r2SCAN gives TlFeO3 (P63/mmc) a maximum magnetic moment on an individual atom of 3.71 μB, a magnetisation μ_0M of 0.00 T and an energetic preference for ferromagnetism over the lowest-lying alternative ordering of -227 meV per magnetic atom. PBE predicts that tetragonal Co2NiGa (I-4m2, no. 119) has a maximum magnetic moment on an individual atom of 1.51 μB, a magnetisation μ_0M of 0.70 T, a magnitude of the spin polarization at the Fermi level of 64 % and an energetic preference for ferromagnetism over the lowest-lying alternative ordering of 80 meV per magnetic atom. r2SCAN predicts that orthorhombic Rb2YbF4 (Cmce, no. 64) has a maximum magnetic moment on an individual atom of 0.16 μB, a magnetisation μ_0M of 0.01 T and an energetic preference for ferromagnetism over the lowest-lying alternative ordering of 1 meV per magnetic atom. r2SCAN predicts that ScRu2Cu3Zn4 (P4/mmm) has a maximum magnetic moment on an individual atom of 0.20 μB, a magnetisation μ_0M of 0.03 T, a magnitude of the spin polarization at the Fermi level of 14 % and an energetic preference for ferromagnetism over the lowest-lying alternative ordering of 2 meV per magnetic atom. r2SCAN gives tetragonal Mn2FeIrAs2 (P-4m2, no. 115) a maximum magnetic moment on an individual atom of 3.92 μB, a magnetisation μ_0M of 0.62 T, a magnitude of the spin polarization at the Fermi level of 48 % and an energetic preference for ferromagnetism over the lowest-lying alternative ordering of -126.5 meV per magnetic atom. r2SCAN gives tetragonal YCoN2 (I-42d, no. 122) a maximum magnetic moment on an individual atom of 1.46 μB, a magnetisation μ_0M of 0.00 T, a magnitude of the spin polarization at the Fermi level of 0.0 % and an energetic preference for ferromagnetism over the lowest-lying alternative ordering of -108.5 meV per magnetic atom. PBE gives L12 MnNi3 a maximum magnetic moment on an individual atom of 3.18 μB, a magnetisation μ_0M of 1.26 T, a magnitude of the spin polarization at the Fermi level of 4 % and an energetic preference for ferromagnetism over the lowest-lying alternative ordering of 51 meV per magnetic atom. Experimentally, it has an ordered moment of 3.2 μB (for Mn, ordered alloy) and a saturation magnetisation of 1 T (L1_2). r2SCAN predicts that layered LiCrO2 (R-3m, no. 166) has a maximum magnetic moment on an individual atom of 2.37 μB, a magnetisation μ_0M of 0.00 T and an energetic preference for ferromagnetism over the lowest-lying alternative ordering of -66 meV per magnetic atom. As measured, LiCrO2 (R-3m) has an ordered moment of 2.68 μB (for Cr, give or take 0.13). r2SCAN predicts that hexagonal ZrMn2 (P6_3/mmc, no. 194) has a maximum magnetic moment on an individual atom of 3.40 μB, a magnetisation μ_0M of 0.00 T, a magnitude of the spin polarization at the Fermi level of 0.0 % and an energetic preference for ferromagnetism over the lowest-lying alternative ordering of -150 meV per magnetic atom. r2SCAN+U predicts that rhombohedral Mn3Fe2CrO8 (R3m, no. 160) (remark: the magnetic order is undecided) has a maximum magnetic moment on an individual atom of 4.08 μB, a magnetisation μ_0M of 0.98 T and an energetic preference for ferromagnetism over the lowest-lying alternative ordering of -143 meV per magnetic atom. r2SCAN+U gives Ti2TcO6 (Imm2) a maximum magnetic moment on an individual atom of 1.55 μB, a magnetisation μ_0M of 0.00 T and an energetic preference for ferromagnetism over the lowest-lying alternative ordering of -79 meV per magnetic atom. r2SCAN+rVV10 gives hexagonal TlVBr3 (P6_3/mmc, no. 194) a maximum magnetic moment on an individual atom of 2.46 μB, a magnetisation μ_0M of 0.00 T and an energetic preference for ferromagnetism over the lowest-lying alternative ordering of -133 meV per magnetic atom. PBE gives Na4MnAsCl3 (P4/nmm) a maximum magnetic moment on an individual atom of 3.40 μB, a magnetisation μ_0M of 0.00 T and an energetic preference for ferromagnetism over the lowest-lying alternative ordering of -431 meV per magnetic atom. r2SCAN gives SrMnCu2As2 (P4/nmm) a maximum magnetic moment on an individual atom of 3.97 μB, a magnetisation μ_0M of 0.00 T, a magnitude of the spin polarization at the Fermi level of 0.0 % and an energetic preference for ferromagnetism over the lowest-lying alternative ordering of -353 meV per magnetic atom. r2SCAN predicts that tetragonal Li8Fe3Pd9 (P4/mmm, no. 123) (remark: the magnetic order is undecided) has a maximum magnetic moment on an individual atom of 3.19 μB, a magnetisation μ_0M of 0.42 T, a magnitude of the spin polarization at the Fermi level of 29 % and an energetic preference for ferromagnetism over the lowest-lying alternative ordering of 1 meV per magnetic atom. r2SCAN+U gives rhombohedral Na3MnCr3O8 (R-3m, no. 166) a maximum magnetic moment on an individual atom of 2.71 μB, a magnetisation μ_0M of 0.00 T and an energetic preference for ferromagnetism over the lowest-lying alternative ordering of -11 meV per magnetic atom. r2SCAN predicts that NaSr2Zn2N3 (I4/mmm) has a maximum magnetic moment on an individual atom of 0.08 μB, a magnetisation μ_0M of 0.01 T, a magnitude of the spin polarization at the Fermi level of 76 % and an energetic preference for ferromagnetism over the lowest-lying alternative ordering of 1 meV per magnetic atom. r2SCAN+U gives tetragonal KBa2CoO5 (I4/mcm, no. 140) a maximum magnetic moment on an individual atom of 2.80 μB, a magnetisation μ_0M of 0.38 T, a magnitude of the spin polarization at the Fermi level of 54 % and an energetic preference for ferromagnetism over the lowest-lying alternative ordering of 64 meV per magnetic atom. r2SCAN+U predicts that monoclinic Li5Mn4O10 (C2, no. 5) (remark: the magnetic order is undecided) has a maximum magnetic moment on an individual atom of 3.31 μB, a magnetisation μ_0M of 0.89 T and an energetic preference for ferromagnetism over the lowest-lying alternative ordering of 0.0 meV per magnetic atom. r2SCAN gives LuTiSn (I4/mmm) a maximum magnetic moment on an individual atom of 1.14 μB, a magnetisation μ_0M of 0.30 T, a magnitude of the spin polarization at the Fermi level of 54 % and an energetic preference for ferromagnetism over the lowest-lying alternative ordering of 42 meV per magnetic atom. r2SCAN predicts that cubic Mn2P (F-43m, no. 216) has a maximum magnetic moment on an individual atom of 3.43 μB, a magnetisation μ_0M of 0.27 T and a magnitude of the spin polarization at the Fermi level of 100 %. When Mn2P (hexagonal, P-62m) is measured, the ordered moment is 1.68 μB (for Mn, 4.2 K, Mn II site). r2SCAN gives trigonal Gd2AuON (P3m1, no. 156) a maximum magnetic moment on an individual atom of 6.86 μB, a magnetisation μ_0M of 0.00 T and an energetic preference for ferromagnetism over the lowest-lying alternative ordering of -4.1 meV per magnetic atom. r2SCAN predicts that layered LiVO2 has a maximum magnetic moment on an individual atom of 1.41 μB, a magnetisation μ_0M of 0.00 T and an energetic preference for ferromagnetism over the lowest-lying alternative ordering of -76 meV per magnetic atom. PBE predicts that trigonal Gd2MgAu3 (P-3m1, no. 164) has a maximum magnetic moment on an individual atom of 6.98 μB, a magnetisation μ_0M of 0.00 T, a magnitude of the spin polarization at the Fermi level of 0.0 % and an energetic preference for ferromagnetism over the lowest-lying alternative ordering of -4 meV per magnetic atom.